[DFT (PBEsol)] Na₂KBiF₆ (space group Fm3̄m): ΔHf = -2.37 eV atom⁻¹
[MACE-MPA-0 (machine-learned potential)] CoNiCu₂ (space group P4mm) (remark: without LO-TO splitting): highest Γ-point phonon frequency = 249 cm^-1
[DFT (LDA)] CaCo2O4 (space group Pnma), +1% uniaxial strain along [100]: calculated electronic band gap = 0.31 eV
[EAM (force field)] Ag (space group Im3̄m): atomic volume = 17.7 A^3/atom [lab value: Ag (Fm-3m): volume = 17.06 Å³/atom (diffraction)]
[PBEsol+D3(BJ)] rock-salt SiC (space group Fm-3m): atomic volume = 8.1 A^3/atom [lab value: SiC (24-layer polytype, R3m): volume = 10.37 Å³/atom (diffraction)]
[DFT (LDA)] ordered In₀.₅Ga₀.₅Sb₀.₅As₀.₅ (space group P3m1): ΔHf = -0.08 eV atom⁻¹
[HSE06@PBE] ordered ZnS₀.₅Se₀.₅ (space group P6₃mc), (0001) plane strained biaxially by +3%, remaining dimensions unchanged: calculated electronic band gap = 2.18 eV
[DFT (PBEsol)] Co₂ZnSn (space group P4/mmm), NSP calculation: atomic volume = 13.0 A^3/atom
[DFT (LDA)] Fe₃Co₃Mg₂C₂ (space group P4mm), uniaxial ε_[110] = +1%, ε⊥ = 0: net magnetic moment μ = 0.49 μB per atom
[HSE06@PBE] YGaAl₂N₄ (space group P4̄2m), -0.5% [001] uniaxial strain: calculated electronic band gap = 3.09 eV
[DFT (PBE)] ordered Sn₀.₅Si₀.₅O₂ (space group Pnc2): static relative permittivity = 15.1
[DFT (PBEsol)] Ba2CuTe3 (space group P-6): unit-cell edge length a = 7.903 Å, unit-cell edge length c = 5.222 Å, crystal density = 4.239 g/cm^3, average nearest-neighbor distance = 2.778 Å